Simulation summary

According to PBEsol, trigonal Mg4S2SeTe in P3m1, #156 (-2% biaxial strain in the (0001) plane) has an a-axis lattice constant of 4.122 Å, a unit cell dimension c of 13.78 Å, a D_calc of 3.014 g/cc, a mean nearest-neighbour (NN) spacing of 2.505 Å, a shortest Mg nearest-neighbour distance of 2.441 Å and a longest Mg–neighbour distance in the first coordination sphere of 2.783 Å.

According to HSE06+D3, C14H14Cl2N2OZn in P-1 has an a-axis lattice constant of 7.837 Å, a unit cell dimension b of 9.091 Å, a unit cell dimension c of 10.42 Å, a D_calc of 1.635 g/cc and a mean nearest-neighbour (NN) spacing of 1.233 Å. Experimentally, it has a = 7.981, b = 16.462, c = 19.508 Å (single crystal, 293 K, single-crystal X-ray diffraction, on the paper's own axes).